Simulation summary

Task: estimate the CHGNet 0.3.0 (machine-learned potential) result for ZnCd3S4 (space group P-43m, cubic).
Answer: bulk modulus B 53 GPa

Task: estimate the GGA-PBE result for AlGaAsSb (space group R3m, rhombohedral) (+1.6% (0001) biaxial strain, out-of-plane dimension fixed).
Answer: average distance from each atom to its closest neighbor 2.564 Å, shortest Ga nearest-neighbour distance 2.509 Å and distance from Ga to its farthest first-shell neighbor 2.655 Å

Task: estimate the r2SCAN+rVV10 result for W4S3Se2Te3 (space group Pm, monoclinic).
Answer: shortest Se nearest-neighbour distance 2.506 Å and distance from Se to its farthest first-shell neighbor 2.570 Å

Task: estimate the revPBE result for a two-dimensional (2D) nanosheet of WTe2 (remark: without LO-TO splitting).
Answer: highest optical phonon frequency at Γ 235 cm⁻¹

Task: estimate the GGA-PBEsol result for SiC (space group Pmma).
Answer: density of states within about 0.2 eV of the Fermi energy 0.143 states/eV per atom

Q: What does HSEsol give for GeC3O8 (space group C2, monoclinic) (+3% axial strain in the [100] direction)?
A: The calculated electronic band gap is 6.4 eV.

Task: estimate the WC result for Heusler Co2FeGe (remark: doubtful).
Answer: density of states within about 0.2 eV of the Fermi energy 0.920 states/eV per atom and spin polarization near the Fermi level -57.30 %

Task: estimate the AM05 result for As2O3 (space group P-3m1, trigonal).
Answer: mean atomic volume 12 Å³ per atom
Measurements on As2O3 (P21/c) find a volume of 16.25 Å³/atom (100 K, diffraction).

Q: What does PET-OMAD-S+D3(BJ) (machine-learned potential) give for AlGaN2 (space group P3m1, trigonal)?
A: The E − E(Cm order, 56% unlike pairs) is 2.830 meV atom⁻¹.

Task: estimate the HSE06@PBE result for SnSi7Ge8 (space group Cm, monoclinic) (biaxially strained by -1.2% in the (100) plane).
Answer: calculated electronic band gap 0.8 eV

Q: What does r²SCAN give for NbTa3N4 (space group C2/c, monoclinic)?
A: The density of states within about 0.4 eV of the Fermi energy is 0.146 states/eV per atom and the E − E(Imm2 ordering) is -1.070 meV atom⁻¹.

Task: estimate the r²SCAN result for TiZrBa2S6 (space group P-3m1, trigonal).
Answer: calculated electronic band gap 0.0 eV